DFT results

According to r2SCAN, Rb2VO2(AsO4) (space group #5) has a cell volume per atom of 18.2 Å³/atom.

According to r²SCAN+rVV10, LiSbSe2 (space group #166) has a cell volume per atom of 22.8 Å³/atom.

According to r2SCAN, La2SnGe2 (space group #127) has a cell volume per atom of 26.6 Å³/atom.

According to r²SCANh, TlScMo2O8 (space group #164) has a cell volume per atom of 18.1 Å³/atom.

At the r2SCAN level, LuTaRu6B (space group #216) shows a cell volume per atom of 14.2 Å³/atom.

According to r²SCAN+rVV10, K2AuSb (space group #63) has a cell volume per atom of 32.9 Å³/atom.

At the r2SCAN level, Li2IrO4 (space group #13) shows a cell volume per atom of 10.6 Å³/atom.

At the r2SCAN level, Rb2TiF6 (space group #164) shows a cell volume per atom of 16.0 Å³/atom.

At the r2SCAN level, CaZn2N2 (space group #139) shows a cell volume per atom of 12.8 Å³/atom.

At the PBE level, Cs3BO3 (space group P-1) (no spin) shows a cell volume per atom of 26.3 Å³/atom.

According to PBEsol, CaCdZn (space group #187) has a cell volume per atom of 22.8 Å³/atom.

According to r2SCAN, SrMgSn (space group #62) has a cell volume per atom of 29.6 Å³/atom. Measurements on it find a volume of 29.35 Å³/atom (diffraction).

According to r2SCAN, KIF6 (space group #31) has a cell volume per atom of 18.8 Å³/atom.

According to r²SCAN+U, LiV2O4 (space group Imma) has a cell volume per atom of 10.1 Å³/atom. Experiment gives LiV2O4 (Fd-3m) a volume of 10.00 Å³/atom (295 K, diffraction).

According to r2SCAN, Cm2Zr3O9 (space group P1) has a cell volume per atom of 13.0 Å³/atom.

At the PBE level, Y4B3C13 (space group Pm) shows a cell volume per atom of 10.0 Å³/atom.

At the PBE level, Ni8Zn2Ga3Ge3 (space group #146) shows a cell volume per atom of 12.7 Å³/atom.

According to PBE, Hf3Ge2 (space group #127) has a cell volume per atom of 19.0 Å³/atom.

At the r2SCAN level, B2 YCu shows a cell volume per atom of 20.8 Å³/atom.

According to r2SCAN, MgNiIn2 (space group #63) has a cell volume per atom of 19.1 Å³/atom.

At the r2SCAN level, ScOCl (space group #59) shows a cell volume per atom of 19.2 Å³/atom.

At the optB86b-vdW level, Si(BO3)Cl (space group #146) shows a cell volume per atom of 17.3 Å³/atom.

According to r²SCAN+U, FeOsF6 (space group P-1) has a cell volume per atom of 13.1 Å³/atom.

At the r2SCAN level, skutterudite CeFe4As12 (without spin polarization) shows a cell volume per atom of 16.6 Å³/atom.